First-principles data

DD-r2SCANH run on BaAg2Se2 (barium silver selenide) (P-3m1, No. 164), on the lattice of SrAg2Se2 finished: calculated band gap = 2.00 eV
r2SCAN run on K2PdS3 (potassium palladium sulfide) (C2/m, No. 12) (remark: doubtful) finished: mean electron mass = 2.31 electron masses
r2SCAN run on intermetallic Mo2MnVPt4 (Cmmm, No. 65), on the lattice of Ta2MnVPt4 (remark: doubtful) finished: lowest optical phonon at the zone centre (negative if imaginary) = 74.87 cm⁻¹
vdW-DF-cx run on intermetallic Mn3FeNi2 (P4/mmm, No. 123), -3% biaxial strain in the (110) plane (remark: doubtful: the cells may be in different spin or electronic states, so their differences needn't come from the stated change) finished: density of states within about 0.2 eV of the Fermi level = 0.927 states/eV per atom, spin polarisation near the Fermi level = 18.72 %, largest spin moment on one atom = 3.296 μB
HSE06 run on ordered Ga0.75Al0.25P (Pm, No. 6) finished: volume = 20.4 Å³ per atom
AM05 run on B2 MnRh finished: volume = 13.3 Å³ per atom [lab value: volume 14.20 Å³/atom (diffraction)]
DSH run on Cd2Zn2SeS3 (C2), on the lattice of Mg2Zn2SeS3 finished: calculated smallest direct gap = 3.045 eV
HSE06 run on Al5PAs2Sb2 (Imm2, No. 44) finished: calculated band gap = 1.60 eV
optB88-vdW run on Cu2ZnPbS2Se2 (Fmm2, No. 42) finished: elastic Debye temperature = 210.5 K
MS2 run on GaAlN2 (R3m) finished: volume = 10.8 Å³ per atom
HSE06 run on CoNiGe4 (cobalt nickel germanide) (R-3m, No. 166) finished: density of states within about 0.2 eV of the Fermi level = 0.199 states/eV per atom
PBEsol run on PbCdSn2Se4 (lead cadmium tin selenide) (Pmmm, No. 47) finished: bulk modulus = 58 GPa
r2SCAN run on intermetallic WMnIrRh (I-4m2, No. 119) (remark: not the ground state) finished: density = 15.51 g/cm³, mean distance to the nearest neighbour = 2.697 Å, lattice constant a = 3.940 Å, lattice constant c = 7.365 Å, mean distance from the Mn site to its 12 nearest neighbours = 2.726 Å
LDA run on h-BN (P63/mmc), -1.5% uniaxial strain along [1-100] finished: lowest optical phonon at the zone centre (negative if imaginary) = 56.15 cm⁻¹
DD-RSH-CAM run on Al4PAs2Sb (I-42m, No. 121), +3% uniaxial strain along [100], other dimensions held finished: calculated smallest direct gap = 1.731 eV
PBEsol run on intermetallic Mg3Sc4Cu (P4/mmm, No. 123) finished: calculated band gap = 0.00 eV
PBEsol run on InHCl (Immm, No. 71) (remark: without LO-TO splitting) finished: top optical phonon = 4236 cm⁻¹
LDA run on Sr2RuH6 (strontium ruthenium hydride) (Fm-3m, No. 225) finished: volume = 11.5 Å³ per atom [lab value: volume 12.19 Å³/atom (diffraction)]
r2SCAN run on intermetallic SrCa2Au (P4mm, No. 99) finished: resistivity at 300 K = 17.8 μΩ cm
PBEsol run on ZnO (zinc oxide), -0.8% biaxial strain in the (10-10) plane finished: volume = 11.7 Å³ per atom [lab value: unstrained ZnO (P63mc): volume 11.90 Å³/atom (298 K, diffraction)]
r2SCAN run on Cu2InGaSe4 (copper indium gallium selenide) (I-42m, No. 121) finished: lowest optical phonon at the zone centre (negative if imaginary) = 56.83 cm⁻¹
vdW-DF-C09 run on intermetallic MgYZn2Hg (I-4m2, No. 119) finished: volume = 19.5 Å³ per atom
TPSS run on intermetallic TaTi2W3 (P4/mmm, No. 123) finished: volume = 16.2 Å³ per atom
MACE-MPA-0 (machine-learned potential) run on La3P2O (Immm, No. 71) finished: shear modulus (Hill average) = 44.55 GPa, Young's modulus (Hill average) = 113.0 GPa, Poisson's ratio (Hill average) = 0.268, longitudinal speed of sound in a polycrystal = 4.952 km/s, transverse speed of sound in a polycrystal = 2.788 km/s, elastic Debye temperature = 320.7 K